| formula | space group | case | experimental value | theory | remark | result |
|---|---|---|---|---|---|---|
| Zn7Se5Te2 | #160 | substitutional phosphorus impurity at the selenium site (site 2 of 5), substituted fraction x = 1/15 | - | PBEsol | doubtful: it relaxed to a cell whose proportions differ from the given one's by over 8% | calculated largest E_g near the Fermi energy 0.543 eV; calculated energy separation between the highest filled and lowest empty states 0.000 eV |
| InAl6P4As3 | #160 | substitutional silicon impurity at the phosphorus site (site 3 of 4), substituted fraction x = 1/12 | - | HSE06 | - | calculated largest E_g near the Fermi energy 1.794 eV; calculated energy separation between the highest filled and lowest empty states 0.000 eV |
| wolframite-type MgMoO4 | - | substitutional tin impurity at the magnesium site, substituted fraction x = 1/4 | undoped MgMoO4 (C2/m): band gap = 4.97 eV (single crystal, optical absorption edge) | mBEEF | - | calculated largest E_g near the Fermi energy 2.544 eV; calculated energy separation between the highest filled and lowest empty states 0.000 eV |
| ZrTi2Sn2S10 | #156 | substitutional bromine impurity at the sulfur site (site 6 of 10), substituted fraction x = 1/30 | - | HSE06+D3(BJ) | doubtful | calculated largest E_g near the Fermi energy 0.966 eV; total spin moment m_s of the cell 0.500 Bohr magnetons; maximum local spin moment 0.055 Bohr magnetons |
| SiAs2 | - | neutral arsenic vacancy (site 3 of 4) in a sheet, 48-site supercell | - | HISS | doubtful | calculated largest E_g near the Fermi energy 0.879 eV |
| Sc5AgSe8 | I-4m2 | - | - | B1WC | - | calculated largest E_g near the Fermi energy 2.083 eV; calculated energy separation between the highest filled and lowest empty states 2.083 eV |
| ordered In0.75Al0.25P0.625As0.375 | #1 | substitutional iron impurity at the aluminum site (next to 2 As and 2 P), substituted fraction x = 1/4 | - | r²SCANh | - | calculated largest E_g near the Fermi energy 0.993 eV; calculated energy separation between the highest filled and lowest empty states 0.993 eV; total spin moment m_s of the cell 5 Bohr magnetons; maximum local spin moment 3.726 Bohr magnetons |
| K2GeCl6 | #87 | - | - | HSE06 | doubtful | calculated largest E_g near the Fermi energy 3.394 eV |
| M-GdNbO4 | - | - | band gap = 4.93 eV (monoclinic fergusonite, powder, UV-vis diffuse reflectance) | HSE06 | - | calculated largest E_g near the Fermi energy 5.059 eV; calculated energy separation between the highest filled and lowest empty states 5.059 eV; maximum local spin moment 6.843 Bohr magnetons |
| ScAlN2 | Pmc21 | Ge substituting for Al, 1 in 8 | - | HSE06 | - | calculated largest E_g near the Fermi energy 2.932 eV; calculated energy separation between the highest filled and lowest empty states 0.000 eV |
| GeBi4S7 | #8 | neutral bismuth vacancy (site 4 of 4), 36-site supercell | - | rVV10 | - | calculated largest E_g near the Fermi energy 0.532 eV; calculated energy separation between the highest filled and lowest empty states 0.076 eV |
| Na4MgSi2Se6 | #5 | - | band gap = 2.85 eV (UV-vis-NIR diffuse reflectance) | HSE06 | - | calculated largest E_g near the Fermi energy 3.773 eV; calculated energy separation between the highest filled and lowest empty states 3.773 eV |
| Rb2YScSe4 | #10 | substitutional zirconium impurity at the scandium site, substituted fraction x = 1/4 | - | sX-LDA | - | calculated largest E_g near the Fermi energy 1.615 eV; calculated energy separation between the highest filled and lowest empty states 0.273 eV; total spin moment m_s of the cell 1 Bohr magnetons; maximum local spin moment 0.555 Bohr magnetons |
| AgAuS | #11 | neutral sulfur vacancy, 36-site supercell | - | B1WC | - | calculated largest E_g near the Fermi energy 1.578 eV; calculated energy separation between the highest filled and lowest empty states 1.578 eV |
| ZnSnSb2 | I-42d | Na substituting for Zn, 1 in 8 | undoped ZnSnSb2 (chalcopyrite, I-42d): band gap = 0.4 eV (298 K) | HSE06 | - | calculated largest E_g near the Fermi energy 0.352 eV; calculated energy separation between the highest filled and lowest empty states 0.000 eV |
| Ca4BiTe2I | #139 | - | - | PBEsol | - | calculated largest E_g near the Fermi energy 0.873 eV; calculated energy separation between the highest filled and lowest empty states 0.873 eV |
| ordered Sr0.75Ca0.25HfO3 | #6 | - | - | LDA | - | calculated largest E_g near the Fermi energy 4.132 eV; calculated energy separation between the highest filled and lowest empty states 4.132 eV |
| ordered Cs0.5K0.5InI2 | #10 | neutral indium vacancy (site 1 of 2), 32-site supercell | - | N12 | - | calculated largest E_g near the Fermi energy 2.365 eV; calculated energy separation between the highest filled and lowest empty states 0.000 eV |
| Si4CGe3 | #5 | substitutional arsenic impurity at the germanium site (site 3 of 3), substituted fraction x = 1/24 | - | GFN1-xTB (tight binding) | - | calculated largest E_g near the Fermi energy 0.462 eV; calculated energy separation between the highest filled and lowest empty states 0.000 eV |
| Ag3MnP2O8 | #2 | neutral oxygen vacancy (site 4 of 4), 42-site supercell | - | PBEsol | - | calculated largest E_g near the Fermi energy 0.740 eV; calculated energy separation between the highest filled and lowest empty states 0.740 eV |
| HgZn5S4Te2 | #146 | - | - | DD-r²SCANH | - | calculated largest E_g near the Fermi energy 1.845 eV; calculated energy separation between the highest filled and lowest empty states 1.845 eV |
| InS | #58 | - | band gap = 2.11 eV (orthorhombic, single crystal, 10 K, optical absorption) | r2SCAN | - | calculated largest E_g near the Fermi energy 1.791 eV; calculated energy separation between the highest filled and lowest empty states 1.791 eV |
| monoclinic Ba2BiSbO6 | - | substitutional germanium impurity at the bismuth site, substituted fraction x = 1/4 | - | HSE06 | - | calculated largest E_g near the Fermi energy 1.250 eV; calculated energy separation between the highest filled and lowest empty states 0.000 eV |
| MnCr2O8 | - | neutral manganese-on-chromium antisite in a sheet, 33-site supercell | - | HSE06 | doubtful: differences from other cells or methods may come from unequal k-meshes, smearings or other settings | calculated largest E_g near the Fermi energy 1.568 eV; calculated energy separation between the highest filled and lowest empty states 1.568 eV |
| β-B2O3 | - | - | B2O3 (α, hexagonal, P3121): band gap = 9.0 eV | HSE06 | - | calculated largest E_g near the Fermi energy 10.63 eV; calculated energy separation between the highest filled and lowest empty states 10.63 eV |
| BaSi2-type SrGe2 | - | substitutional barium impurity at the strontium site (9-fold site), substituted fraction x = 1/8 | - | evGW@r²SCAN | - | calculated largest E_g near the Fermi energy 1.020 eV; calculated energy separation between the highest filled and lowest empty states 1.020 eV |
| MgGeNb2O8 | #8 | neutral oxygen vacancy (site 2 of 8), 36-site supercell | - | mBEEF | - | calculated largest E_g near the Fermi energy 1.933 eV; calculated energy separation between the highest filled and lowest empty states 1.933 eV |
| Cd2InSbO6 | #146 | substitutional zinc impurity at the cadmium site (3-fold site), substituted fraction x = 1/6 | - | M05-2X | - | calculated largest E_g near the Fermi energy 6.077 eV; calculated energy separation between the highest filled and lowest empty states 6.077 eV |
| Sr5O4 | I4/m | - | - | HSE06 | - | calculated largest E_g near the Fermi energy 2.461 eV; calculated energy separation between the highest filled and lowest empty states 0.570 eV |
| Mg2AgInSe4 | #121 | substitutional gold impurity at the magnesium site, 6.25% Au substitution | - | DD-r²SCANH | - | calculated largest E_g near the Fermi energy 1.303 eV; total spin moment m_s of the cell 1 Bohr magnetons; maximum local spin moment 0.245 Bohr magnetons |
| ordered Hg0.5Zn0.5Se | #122 | substitutional silver impurity at the zinc site, substituted fraction x = 1/8 | - | HSE06 | - | calculated largest E_g near the Fermi energy 0.777 eV; calculated energy separation between the highest filled and lowest empty states 0.000 eV |
| LiCa4B3N6 | Im-3m | neutral B vacancy, 28-atom cell | - | DSH | doubtful: the run may have ended in a false, metastable or unconverged electronic or spin state | calculated largest E_g near the Fermi energy 1.839 eV; calculated energy separation between the highest filled and lowest empty states 0.000 eV; maximum local spin moment 0.409 Bohr magnetons |